Simulation summary

CdPb3O4, two-dimensional crystal, in-plane strain: +1.6%, biaxial
functional: HSE06@PBE
computed band gap: 2.59 eV

GaAl5P6 [Cm, #8]
functional: r²SCAN
hole effective mass (harmonic mean over directions): 0.339 mₑ

WMoN2 [Imm2], -2% uniaxial strain along [100]
functional: GGA-PBE
volume: 10.2 Å³/atom

Sb2Se2Te [R-3m, #166], +2% (0001) biaxial strain
functional: PBE+D3(BJ)
volume: 28.3 Å³/atom
experiment: unstrained Sb2Se2Te (R3m): volume 28.79 Å³/atom (diffraction)

SrAu2 [P6/mmm, #191], -0.5% (0001) biaxial strain
functional: PET-OMAD-S (machine-learned potential)
volume: 24.4 Å³/atom
experiment: unstrained SrAu2 (Imma): volume 24.15 Å³/atom (diffraction)

CsRbCl2 [P-3m1, #164], +2% (0001) biaxial strain
functional: GGA-PBEsol
static εr: 6.1

CaCl2-type CaBr2 [Pnnm], -1% uniaxial strain along [010]
functional: HSE06@PBE
computed minimum direct band gap: 5.971 eV

FePtNi6 [Pmm2, #25]
functional: LDA
magnetization M: 0.82 μ_B/atom

Hg3S2Se [Imm2, #44]
functional: PET-OMat-S (machine-learned potential)
volume: 28.2 Å³/atom

EuScAl8 [C2/m, #12], uniaxially strained by -2.25% along [010]
functional: GGA-PBEsol
electronic density of states near the Fermi level (within about 0.2 eV): 0.522 states/eV per atom
DOS spin polarization near EF: 14.52 %
highest spin magnetic moment among all atomic sites: 6.668 μB

WNb3Mo2C3 [P3m1, #156]
functional: PET-OMat-S (machine-learned potential)
volume: 13.4 Å³/atom

LuTlPI [R3m, #160]
functional: HSE06@PBE
computed band gap: 2.11 eV

NbSi5C6 [P3m1, #156]
functional: GGA-PBEsol
calculated density: 3.853 g/cm3
mean NN distance: 1.907 Å
length of lattice vector a: 3.119 Å
length of lattice vector c: 15.62 Å
average Nb-site bond length (4 nearest neighbors): 2.062 Å

TiVO4 [I-4m2, #119], at 4 GPa
functional: LAK
magnetization M: 0.17 μ_B/atom

HfZrTiSiO8 [I-4m2, #119], +2% (110) biaxial strain
functional: HSE03
computed band gap: 4.93 eV

YMnGe [Pnma, #62]
functional: GGA-PBE
volume: 19.4 Å³/atom
experiment: volume 19.69 Å³/atom (diffraction)